{"compound": "SnKSbAs2", "space_group": "R3m", "method": "HSE06", "calculated smallest direct band-gap energy Eg,dir [eV]": 0.46, "density ρ [g/cc]": 4.93}
{"compound": "Ge2SeBr2", "space_group": "Cm", "method": "r2SCAN+rVV10", "magnetic moment per atom [μ_B/atom]": 0.00}
{"compound": "NbTlS3", "space_group": "Pnma", "method": "r2SCAN+rVV10", "magnetic moment per atom [μ_B/atom]": 0.00}
{"compound": "HoCrO4", "space_group": "I41/a", "method": "HSE06", "remark": "4f levels left out", "calculated bandgap [eV]": 1.89}
{"compound": "HfGeTe4", "space_group": "Cmc21", "method": "r2SCAN+rVV10", "lowest optical phonon frequency [cm-1]": 41, "highest Γ-point phonon frequency including LO–TO splitting [cm-1]": 230}
{"compound": "SrPaN2", "space_group": "R-3m", "method": "r2SCAN", "density ρ [g/cc]": 8.60, "atomization energy per atom [eV/atom]": 5.98, "total density of states (TDOS) at EF [per eV per atom]": 0.456}
{"compound": "Be2YbSi2", "space_group": "I4/mmm", "method": "r2SCAN", "heat of formation [eV/atom]": -0.35}
{"compound": "PdLi3H3", "space_group": "P4/mmm", "method": "PBEsol, from the Fermi surface", "direction-averaged plasma frequency [eV]": 2.55}
{"compound": "Li2H", "space_group": "R-3m", "method": "rev-vdW-DF2", "cell volume per atom [Å³/atom]": 11.5}
{"compound": "AlNaS2", "space_group": "I-42d", "method": "r2SCAN+rVV10", "magnetic moment per atom [μ_B/atom]": 0.00}
{"compound": "LuNi2In", "space_group": "Fm-3m", "method": "r2SCAN", "heat of formation [eV/atom]": -0.41}
{"compound": "Mo2Hg2O7", "space_group": "P-1", "method": "r2SCAN", "density ρ [g/cc]": 6.48, "formation energy with respect to competing phases [meV atom⁻¹]": 26, "atomization energy per atom [eV/atom]": 4.53}
{"compound": "MgB12C2", "space_group": "Imma", "method": "r2SCAN, of the electrons alone, at long wavelengths", "refractive index (RI)": 2.720, "n_max − n_min": 0.120}
{"compound": "orthorhombic CdKF3", "space_group": "Pnma", "method": "r2SCAN", "cell volume per atom [Å³/atom]": 16.2, "measured": "volume = 16.13 Å³/atom (diffraction)"}
{"compound": "YInP2", "space_group": "P3m1", "method": "HSE06", "calculated smallest direct band-gap energy Eg,dir [eV]": 1.62}
{"compound": "Mg2CaAs2", "space_group": "P-3m1", "method": "HSE06", "calculated smallest direct band-gap energy Eg,dir [eV]": 2.42}
{"compound": "Ga3TaSi2N4", "space_group": "P-6m2", "method": "r2SCAN+rVV10, for the best-conducting or the mean polarisation", "lowest plasmon excitation energy (polarization-averaged or polarized along the best-conducting direction) [eV]": 16.81}
{"compound": "BiBaH", "space_group": "I4/mmm", "method": "r2SCAN+rVV10", "density ρ [g/cc]": 6.26, "formation energy with respect to competing phases [meV atom⁻¹]": 91, "atomization energy per atom [eV/atom]": 3.03, "total density of states (TDOS) at EF [per eV per atom]": 0.24}
{"compound": "Cu3ZrSi2", "space_group": "P4/nmm", "method": "r2SCAN", "magnetic moment per atom [μ_B/atom]": 0.00}
{"compound": "Sn2Na2S3", "space_group": "C2/m", "method": "HSE06+D3", "calculated bandgap [eV]": 1.48}
{"compound": "ilmenite-type NbLiO3", "space_group": "R-3", "method": "PBEsol", "magnetic moment per atom [μ_B/atom]": 0.00}
{"compound": "3R-GaCuO2", "system": "temperature: 300", "method": "PBEsol", "κL in the highest-conductivity direction (BTE, PBEsol, 300 K) [W/(m·K)]": 39.44, "phonon thermal conductivity κph in the direction where it is lowest, from the Boltzmann equation with the PBEsol functional at 300 K [W/(m·K)]": 20.42, "max/min anisotropy ratio of κ_lat at 300 K from Boltzmann transport calculations using the PBEsol functional": 1.93, "κl,avg (300 K, isotopically pure, BTE, PBEsol) [W/(m·K)]": 27.22, "PBEsol-BTE average phonon linewidth normalized by frequency at 300 K [%]": 1.8, "Λ50 (PBEsol phonon BTE, 300 K) [nm]": 107.1}
{"compound": "HoCuSnCl6", "space_group": "R-3", "method": "a symmetry test for piezoelectricity", "highest thin-film figure of merit for energy harvesting (e31,f²/ε) [GPa]": 0.0, "dh [pC/N]": 0.0, "largest shear component of the piezoelectric tensor dij [pC/N]": 0.0, "maximum thickness-shear electromechanical coupling coefficient k² [%]": 0.0}
{"compound": "TiMoO2(PO4)2", "space_group": "C2/c", "method": "DD-r2SCANH with spin-orbit coupling", "calculated bandgap [eV]": 4.00}